First-principles data

| compound | space group | system | experiment | method | remark | result |
|---|---|---|---|---|---|---|
| Ni₂CoAl₄ | R-3m | - | - | DFT (PBEsol) | without LO-TO splitting | top optical phonon 329 cm-1 |
| keatite (SiO₂) | - | +3.6% shear deformation between [001] and [110] | - | DFT (PBEsol) | doubtful | hole mass (harmonic mean over directions) 3.335 m_e |
| KCoNiF6 | Imma | - | - | r2SCAN meta-GGA | - | net moment 0.22 μB/atom |
| C₈H₇BrO₂ | P-1 | under 2 GPa | - | r²SCAN+D3(BJ) | without LO-TO splitting | top optical phonon 3228 cm-1 |
| β-CuCNS | R3m | uniaxial [11-20] strain of +1.6%, laterally clamped | unstrained CuCNS (beta, hexagonal (rhombohedral), R3m): band gap 3.6 eV (powder, UV-visible absorption) | r2SCAN meta-GGA | - | theoretical band gap 2.42 eV |
| Al₃MoC₄ | R-3m | at the lattice parameters of Ti₃MoC₄ | - | DFT (PBEsol) | - | elastic constant C33 386.2 GPa; elastic constant C44 76.04 GPa; Poisson's ratio (Hill average) 0.300; longitudinal speed of sound in a polycrystal 8.364 km/s; transverse speed of sound in a polycrystal 4.470 km/s; elastic Debye temperature 691.5 K |
| PbZnTe2 | R3m | +2% biaxial strain in the (0001) plane | - | GW (G0W0@r²SCAN) | - | theoretical smallest direct gap 1.358 eV |
| Ge₂SiN₄ | I-42d | uniaxial [001] strain of +2%, laterally clamped | - | r2SCAN meta-GGA | - | onset of strong absorption (10 per μm) 4.712 eV; reflectance at 589 nm 15.40 %; refractive index at 589 nm 2.292; extinction coefficient at 589 nm 0.000; refractive index at 193 nm 2.701; extinction coefficient at 193 nm 0.765 |